Computed values

Ge1 Ir1 Li2 O6 (space group R3, rhombohedral) / hybrid DFT (HSE06) / calculated smallest direct gap 1.50 eV
Au1 F6 Y1 (space group C2/m, monoclinic) / DFT (r2SCAN) / cell volume per atom 16.2 A^3/atom
Ra2SiO4 (space group C2/m) / DFT (r2SCAN) (remark: the crystal is unstable) / energy released on reaction with ice 0.19 eV per molecule
RbPbI3 (space group Pnma) / DD-r2SCANH with spin-orbit coupling / calculated electronic band gap 2.03 eV
Ge1 Mn1 N3 Zr1 (space group C2, monoclinic) / DFT (r2SCAN) / total magnetic moment per atom 0.00 μB/atom
Ga5 Ge2 (space group Cmmm, orthorhombic) / DFT (r2SCAN) / cell volume per atom 19.6 A^3/atom
Hg2 Nb1 V5 (space group P-4m2, tetragonal) / DFT (r2SCAN) / modulus of elasticity in shear 64 GPa / Young modulus 165 GPa
Au1 Co1 Mn4 (space group P42/mmc, tetragonal), (110) slab / DFT (r2SCAN) / specific surface energy 1.60 J m⁻²
Sb2 Si1 Te5 (space group R-3m, rhombohedral) / r2SCAN+rVV10 / mass density 6.24 g/cc / energy above the lowest-energy combination of other phases 104 meV/atom / cohesive energy 2.89 eV atom⁻¹ / DOS at EF 0.26 per eV per atom
Fe1 Ni2 (space group Cmcm, orthorhombic) / DFT (r2SCAN) / total magnetic moment per atom 1.42 μB/atom [experimental value: Fe1 Ni2 (alloy, Fm-3m): saturation moment per atom = 1.444 μB (2 K, SQUID)]
Co1 La1 Mn1 Si2 (space group P4/nmm, tetragonal) / DFT (r2SCAN) (remark: the magnetic order is undecided) / largest site-resolved magnetic moment 3.60 μ_B / magnetic polarization J 0.08 T / magnitude of the spin polarization at the Fermi level 12 % / ferromagnetic stabilization energy relative to the lowest competing magnetic order -106 meV per magnetic atom
Ga4 Ge3 (space group P-4m2, tetragonal) / DFT (r2SCAN) / total magnetic moment per atom 0.00 μB/atom
B22 Ir2 Os3 V9 (space group P-6m2, hexagonal), (0001) slab / DFT (r2SCAN) / specific surface energy 2.86 J m⁻²
Pb2OsO4 (space group P42/mbc) / DFT (r2SCAN) / cell volume per atom 16.8 A^3/atom
Pt1 Sb2 Si1 (space group Cmc21, orthorhombic) / r2SCAN+rVV10 / cell volume per atom 22.0 A^3/atom
Be2 C3 W2 (space group P63/mmc, hexagonal) / DFT (r2SCAN) / cell volume per atom 8.8 A^3/atom